First-principles data

According to GGA-PBE, Co5Pd3 (P-6m2) has a magnetic moment of 1.19 μB per atom.

According to GGA-PBE, Z-phase NbCrN (+2.4% biaxial strain parallel to (001)) has a density of states within about 0.2 eV of the Fermi level of 0.456 states/eV per atom, an energy relative to the unstrained cell of 25.47 meV/atom and a mean in-plane stress, positive in tension of 14.53 GPa.

According to MACE-MPA-0 (machine-learned potential), Pb2CuZnO4 (P4/mmm) (remark: without LO-TO splitting) has a highest zone-center phonon of 714 cm⁻¹.

At the GGA-PBEsol level, Sr2CaMoO6 (Fm-3m) (external pressure of 4 GPa) shows an electron effective mass of 0.79 electron masses.

At the SevenNet-l3i5 (machine-learned potential) level, YRu3GaBi (P-6m2) shows a shear modulus (Hill average) of 33.89 GPa, a Young's modulus (Hill average) of 94.00 GPa, an elastic constant C11 of 162.4 GPa, an elastic constant C12 of 117.9 GPa, an elastic constant C13 of 115.4 GPa and an elastic constant C33 of 240.2 GPa.

At the r²SCAN level, AlB3N4 (Imm2) (remark: doubtful: it includes the strain energy of another functional's geometry) shows a formation energy of -0.94 eV per atom.

According to GGA-PBEsol, Na2ScBiSb (P4/nmm) (external pressure of 1.5 GPa) has a density of states within about 0.2 eV of the Fermi level of 0.853 states/eV per atom.

According to AM05, WMo7N8 (P3m1) has a density of states within about 0.4 eV of the Fermi level of 0.405 states/eV per atom.

At the GGA-PBE level, Cu2FeSn (Amm2) (external pressure of 4 GPa) shows a density of states at the Fermi level of 0.590 states/eV per atom, a spin polarisation near the Fermi level of -33.66 % and a largest spin moment on one atom of 2.246 μB.

According to GLLB-SC, MgCdTe2 (P3m1) has a calculated smallest direct gap of 2.386 eV.

According to GGA-PBEsol, Pb2Mg3As2O2 (I4/mmm) has a bulk modulus of 69 GPa.

According to GW (G0W0 from PBE), LiScS2 (P3m1) (in the LiAlS2 lattice) has a calculated band gap of 3.37 eV.

At the GGA-PBE level, AlZrTaC3 (C2) shows a calculated band gap of 0.00 eV.

According to GGA-PBE, TaSiC2 (P3m1) has a lowest optical phonon at the zone centre (negative if imaginary) of 64.08 cm⁻¹.

According to AM05, β-cobalt has a density of states within about 0.2 eV of the Fermi level of 1.113 states/eV per atom, a mean Fermi velocity of 3.878 10⁵ m/s, a spin polarisation near the Fermi level of -72.88 % and a largest spin moment on one atom of 1.700 μB. Experimentally, Co (cubic close-packed (fcc), nanocrystalline, Fm-3m) has an ordered moment of 1.8 μB (film, 21.6 nm, for Co, 300 K, SQUID magnetometry).

At the GGA-PBEsol level, RbAu5 (P6/mmm) shows a formation energy of -0.12 eV per atom.

According to HSE, T2-MgAl2C2 (P-3m1) (-2.4% biaxial strain parallel to (11-20)) has a calculated band gap of 2.37 eV.

At the GGA-PBEsol level, B2 TiRu (Pm-3m) (-1.6% biaxial strain parallel to (110)) shows a density of 8.916 g/cm³, a mean distance to the nearest neighbour of 2.596 Å, a shortest distance from Ti to its first shell of neighbours of 2.596 Å, a longest distance from Ti to its first shell of neighbours of 2.648 Å and a strain normal to the (110) plane of 1.373 %.

According to DFT-LDA, wurtzite aluminum nitride (P63mc) has a shear modulus (Hill average) of 123.3 GPa, a Young's modulus (Hill average) of 308.2 GPa, an elastic constant C11 of 386.8 GPa, an elastic constant C12 of 138.7 GPa and an elastic constant C13 of 106.7 GPa. Experimentally, it has a shear modulus of 126 GPa (ceramic, hot-pressed), a Young's modulus of 345 GPa (bulk value), a C11 of 410 GPa (wurtzite, 300 K), a C12 of 149 GPa (wurtzite, 298 K) and a C13 of 99 GPa.

At the GGA-PBE level, SnGe (P63/mmc) (remark: doubtful) shows a mean Fermi velocity of 10.40 10⁵ m/s.

At the r²SCAN level, an ultrathin sheet of NbMoTe4 shows a work function of 5.10 eV.

According to GGA-PBEsol, W3Mo (C2/m) (chemically ordered, R-3m) has a volume of 15.6 Å³ per atom.

At the PBE+SOC level, a sheet of Tl2O (-3% biaxial strain in its plane) shows an energy relative to the unstrained cell of 9.249 meV/atom and a mean in-plane stress, positive in tension of -1.402 N/m.

At the r²SCAN level, TiWRu2 (P4/mmm) (-1.5% biaxial strain parallel to (001)) (remark: doubtful) shows an energy relative to the unstrained cell of 8.451 meV/atom.